At the r²SCAN+D3(BJ) level, Sr2H4SeS3 (Cm) shows an average volume per atom of 22.3 Å³ per atom.
According to PET-OMAD-S (machine-learned potential), TiSSe (Pnma, orthorhombic) has an average volume per atom of 20.0 Å³ per atom.
At the DFT (PBEsol) level, the tantalum molybdenum arsenide TaMoAs2 (Imm2, orthorhombic) (biaxial ε∥ = +1%, (100) plane) shows an average volume per atom of 16.6 Å³ per atom.
According to DFT (PBEsol), antifluorite Na2Se (Fm-3m) has an average volume per atom of 26.0 Å³ per atom. In experiments on it, the volume is 26.31 Å³/atom (diffraction).
According to PET-OMat-S (machine-learned potential), the sodium potassium selenide NaKSe (F-43m, cubic) has an average volume per atom of 33.2 Å³ per atom. When NaKSe (Pnma) is measured, the volume is 28.00 Å³/atom (diffraction).
According to DFT (r2SCAN), NbAu2Ag (P4/mmm) has an average volume per atom of 17.4 Å³ per atom.
According to r²SCAN+SOC, In3GaP2Sb2 (C2/m, monoclinic) has an average volume per atom of 23.4 Å³ per atom.
At the DFT (PBEsol) level, Al3As2Sb (P31m) shows an average volume per atom of 24.9 Å³ per atom.
At the DFT (LDA) level, Au5SiSb (P4/mmm, tetragonal) shows an average volume per atom of 17.9 Å³ per atom.
At the DFT (r2SCAN) level, SbTe3 (P4/mmm, tetragonal) shows an average volume per atom of 31.8 Å³ per atom.
At the DFT (PBEsol) level, the hafnium copper silicide HfCuSi2 (P4/nmm, tetragonal) (biaxial ε∥ = -1.2%, (001) plane) shows an average volume per atom of 14.6 Å³ per atom.
According to DFT (LDA), ZrSiC2 (P6_3mc, hexagonal) has an average volume per atom of 12.9 Å³ per atom.
At the r²SCAN+SOC level, the potassium calcium bismuth iodide KCaBiI6 (P312, trigonal) shows an average volume per atom of 47.0 Å³ per atom.
At the GFN1-xTB (tight binding) level, 3R graphite (carbon) (external pressure of 2 GPa) shows an average volume per atom of 8.0 Å³ per atom. In the lab, C (R-3m) at ambient pressure shows a volume of 8.74 Å³/atom (diffraction).
According to DFT (PBEsol), zinc hexafluorozirconate (R-3, rhombohedral) (remark: doubtful) has an average volume per atom of 16.2 Å³ per atom.
At the DFT (r2SCAN) level, Al2Ga2GeAs2Se (C2, monoclinic) shows an average volume per atom of 23.3 Å³ per atom.
According to rVV10, hydrogen (P6_3/mmc, hexagonal) (external pressure of 2 GPa) (remark: doubtful: two programs disagree under rVV10) has an average volume per atom of 7.4 Å³ per atom.
At the DFT (r2SCAN) level, TiW intermetallic (Cmm2, orthorhombic) shows an average volume per atom of 16.2 Å³ per atom.
According to WC, the rubidium mercury selenide Rb2HgSe (Fm-3m, cubic) has an average volume per atom of 33.8 Å³ per atom.
According to LAK, the potassium lithium zinc oxide KLiZnO2 (P3m1, trigonal) has an average volume per atom of 12.8 Å³ per atom.
At the PET-OMat-S (machine-learned potential) level, Ba4N2HBr (R-3m, rhombohedral) (biaxial ε∥ = +0.75%, (0001) plane) shows an average volume per atom of 27.8 Å³ per atom.
According to HSE12s, the hafnium zirconium nitride Hf2ZrN (C2, monoclinic) has an average volume per atom of 17.7 Å³ per atom.
At the DFT (PBEsol) level, In3NAs2 (P3m1, trigonal) shows an average volume per atom of 23.5 Å³ per atom.
According to hybrid DFT (HSE06), tungsten diarsenide (C2/m, monoclinic) (biaxial ε∥ = -1%, (001) plane) has an average volume per atom of 16.5 Å³ per atom.
At the DFT (LDA) level, Si4Ge2SnC (Cm, monoclinic) shows an average volume per atom of 19.2 Å³ per atom.
At the HSEsol level, ZrNiCuIn (F-43m) shows an average volume per atom of 15.4 Å³ per atom.
At the hybrid DFT (HSE06) level, MnP-type NiSi (Pnma) shows an average volume per atom of 11.8 Å³ per atom. Measurements on it find a volume of 12.15 Å³/atom (diffraction).
At the PET-MAD-S 1.6 (machine-learned potential) level, K3RbMg4Bi4 intermetallic (I4mm, tetragonal) shows an average volume per atom of 34.1 Å³ per atom.
At the DFT (r2SCAN) level, KSbO2 (C2/c, monoclinic) shows an average volume per atom of 18.8 Å³ per atom.
At the SevenNet-l3i5 (machine-learned potential) level, zircon gadolinium vanadate shows an average volume per atom of 14.3 Å³ per atom. As measured, it has a volume of 13.86 Å³/atom (293 K, diffraction).
At the DFT (PBEsol) level, the barium lead tungsten oxide BaPbWO6 (P312, trigonal) (external pressure of 2 GPa) shows an average volume per atom of 15.9 Å³ per atom.
According to DFT (PBEsol), YPt5 (F-43m) has an average volume per atom of 17.0 Å³ per atom.